Simulation summary

A neutral Lu-site vacancy in YLu2F9 (P-3m1, #164) (36-atom cell) was studied in GGA-PBEsol, where its total spin moment ms of the cell equals 1.001 μ_B and its maximum local spin moment equals 0.400 μ_B. A (010) surface slab of CoCuSi2 (about 12 Å thick (on the ordered crystal's own axes)) was studied in DFT-LDA, where its near-Fermi-level density of states (DOS, window half-width ≈ 0.2 eV) equals 0.506 states/eV per atom. Within r²SCAN, Mg2Sn2SiGeO10 (Cm, #8) (remark: doubtful) is found to have a directionally averaged hole effective mass (harmonic mean) of 2.905 m₀. SnSiO4 (C2221, #20) was studied in GGA-PBE (remark: doubtful: it includes the strain energy of another functional's geometry), where its formation energy per atom equals -1.99 eV/atom. Experiment gives CdZn3O4 (alloy, P63mc) a band gap of 2.46 eV (film, near-band-edge luminescence). Within GGA-PBE, CdZn3O4 (Amm2, #38) is found to have a calculated VBM–CBM gap of 0.38 eV. Within GGA-PBEsol, In4Ga2Al2Sb3As5 (Amm2, #38) is found to have a density of 5.226 g/cm^3, a mean nearest-neighbour distance of 2.560 Å, an a of 8.511 Å, a unit-cell parameter b of 8.580 Å, a c-axis length of 12.12 Å and a mean nearest-neighbour (NN) distance of antimony for a coordination number of 4 of 2.703 Å. As measured, DyMn2Si2 (I4/mmm) has a saturation moment per atom of 1.31 μB (ThCr2Si2 type, powder, 4.2 K, at 20 kOe, Faraday method). DyMn2Si2 (I4/mmm, #139) was studied in LDA+U, where its total magnetic moment per atom equals 1.53 μB per atom. The (11-20) surface of ScAlN2 (P3m1) (10.0 Å film) was studied in GGA-PBE, where its calculated smallest valence-to-conduction band gap at the same k-point equals 2.243 eV.